Simulation summary

Within LAK, Pb2Si (space group Imm2) (+0.75% uniaxial strain along [100]) is found to have an atomic volume of 36.4 Å^3/atom.
Within MACE-MPA-0 (machine-learned potential), stishovite (SiO2) (uniaxial [110] strain of +2.4%) is found to have an atomic volume of 8.3 Å^3/atom. When unstrained SiO2 (P42/mnm) is measured, the volume is 7.77 Å³/atom (300 K, diffraction).
Within PET-OMAD-S (machine-learned potential), Al2Ti4CN (space group P-3m1, #164) (-2.4% equibiaxial strain in (10-10)) is found to have an atomic volume of 12.8 Å^3/atom.
Within SevenNet-0 (machine-learned potential), WHfEuLiO6 (space group F-43m, #216) is found to have an atomic volume of 13.3 Å^3/atom.
Within Stillinger-Weber (force field), zinc-blende ZnS (space group F-43m, #216) (-1.2% equibiaxial strain in (001)) is found to have an atomic volume of 19.6 Å^3/atom. In experiments on unstrained ZnS (F-43m), the volume is 19.09 Å³/atom (diffraction).
Within PET-OMat-S (machine-learned potential), hcp Zn (space group P63/mmc, #194) (uniaxial [0001] strain of +2%) (remark: doubtful: it relaxed to a cell whose proportions differ from the given one's by over 8%) is found to have an atomic volume of 15.1 Å^3/atom. Experiment gives unstrained Zn (P63/mmc) a volume of 15.21 Å³/atom (diffraction).
Within PET-OMat-S (machine-learned potential), SnZrCo2H6 (space group Amm2, #38) (+1.6% equibiaxial strain in (001)) is found to have an atomic volume of 8.9 Å^3/atom.
Within PBE+D3(BJ), PtZrS4 (space group P2/m, #10) (-2% equibiaxial strain in (100)) is found to have an atomic volume of 19.2 Å^3/atom.